First-principles data

- NbPt2 in Immm: PBEsol calculated electronic band gap 0.0 eV
- Ba3ZrHf2O9 in P4/mmm, (001) biaxial strain, ε = -0.5%: PBEsol lattice constant a 4.137 Å, cell parameter along the c axis 12.51 Å, ρ 7.789 g/cm³, mean distance to the closest neighbouring atom 2.241 Å, d_min(O–first shell) 2.069 Å, first-shell O bond distance (max.) 2.104 Å
- In4Se3 in R-3m, in the unit cell of Bi4Se3: SCAN mean density of states in a window of roughly ±0.2 eV centred on E_F 0.402 states/eV per atom
- icosahedral boron arsenide (B6As): PW91 calculated minimum direct band gap 2.677 eV; vs lab value: B6As (R-3m): smallest direct gap = 3.46 eV (film, room-temperature spectroscopic ellipsometry)